HSE06@PBE predicts that a sheet of MoSTe in P-3m1 (2 layers) has a theoretical min. direct gap of 1.940 eV. r²SCAN+D3(BJ) gives Sb4S3Te3 in Cm a theoretical min. direct gap of 0.209 eV. PBEsol predicts that Ge3Si in R3m, no. 160 has a theoretical min. direct gap of 0.231 eV. HSE06 gives KLaTiO4 in P4/nmm a theoretical min. direct gap of 4.248 eV. When KLaTiO4 (P4/nmm) is measured, the band gap is 4.09 eV (powder). PBE gives the zinc-blende aluminum phosphide (1 1 0) surface (slab thickness = 11.6 Å) a theoretical min. direct gap of 1.694 eV. Measurements on bulk AlP (zincblende, F-43m) find a smallest direct gap of 3.58 eV (300 K). HSE06 gives the (11-20) surface of Ga2AsSb in P3m1 (6.3 Å film) a theoretical min. direct gap of 1.604 eV. Experimentally, bulk GaAs0.5Sb0.5 (alloy, F-43m) has a band gap of 0.81 eV. HSE06@PBE gives a (110) film of Si2N2O (about 9 Å thick, with P for the outermost N) a theoretical min. direct gap of 2.947 eV. PBE0@PBE predicts that the (010) surface of AgAlSSe in Cc (4.2 Å film) has a theoretical min. direct gap of 4.725 eV. LDA predicts that galena (lead sulfide) has a theoretical min. direct gap of 0.207 eV. Measurements on it find a smallest direct gap of 0.41 eV (rocksalt, 300 K, direct). r²SCAN+D3(BJ)-ATM gives GaTeCl in Pnnm a theoretical min. direct gap of 2.721 eV. PBEsol gives GaAl4As5 in Imm2, no. 44 a theoretical min. direct gap of 1.381 eV. rev-vdW-DF2 gives a sheet of AuBr in P42/ncm (2 layers) a theoretical min. direct gap of 1.569 eV. HSE06@PBE gives a two-dimensional structure of Ga2SeS in P-3m1, no. 164 (3-layer stack) a theoretical min. direct gap of 2.376 eV. HSE06@PBE predicts that 3R-MoS2 in R3m has a theoretical min. direct gap of 2.078 eV. TPSS gives brucite (H2MgO2) a theoretical min. direct gap of 4.736 eV. HSE06@PBE predicts that InAlPAs in Cc, no. 9 has a theoretical min. direct gap of 2.018 eV. rSCAN gives the ilmenite sodium antimonate (11-20) surface in R-3, no. 148 (slab thickness = 10.7 Å) a theoretical min. direct gap of 2.660 eV. In experiments on bulk NaSbO3 (ilmenite, R-3), the band gap is 3.6 eV. PBEsol+D3 gives the (110) surface of thortveitite-type In2Ge2O7 in C2/m (16.0 Å film) a theoretical min. direct gap of 1.567 eV. In experiments on bulk In2Ge2O7 (C2/m), the band gap is 4.43 eV. HSE06 predicts that a (1 1 0) slab of hafnon (hafnium silicate) (slab thickness = 9.3 Å) has a theoretical min. direct gap of 6.107 eV. r²SCAN+rVV10 gives the In3NP2 (11-20) surface in P3m1, no. 156 (slab thickness = 7.9 Å) a theoretical min. direct gap of 1.024 eV. PBE predicts that a (1 1 0) slab of AlN (aluminum nitride) in F-43m, no. 216 (slab thickness = 9.3 Å) has a theoretical min. direct gap of 2.928 eV. When AlN (F-43m) is measured, the smallest direct gap is 5.93 eV (film, spectroscopic ellipsometry). HSE06 gives CdAs in Pbca a theoretical min. direct gap of 1.140 eV. HSE06 gives wolframite indium tantalate a theoretical min. direct gap of 5.486 eV. HSE06@PBE predicts that the wurtzite indium phosphide (10-10) surface (slab thickness = 10.8 Å) has a theoretical min. direct gap of 1.687 eV. As measured, InP (P63mc) has a band gap of 1.42 eV (nanostructure, 300 K, photoluminescence).